Simulation summary

compound	space group	case	functional	remark	result	experimental value
HfZrSe2Te2	-	sheet, +2% uniaxial strain along a shortest lattice vector, other dimensions held	PET-MAD-S 1.6 (machine-learned potential)	-	energy relative to the unstrained cell 2.778 meV/atom; uniaxial stress, positive in tension 1.018 N/m	-
zinc-blende AlP	-	-	PET-OMat-S (machine-learned potential)	-	volume 20.9 Å³ per atom	-
CrB-type CaSi	#63	-	r2SCAN	-	volume 23.8 Å³ per atom	volume = 24.22 Å³/atom (diffraction)
K3NaCr2O8	#164	-	r2SCAN	doubtful: it includes the strain energy of another functional's geometry	formation energy -2.08 eV per atom	-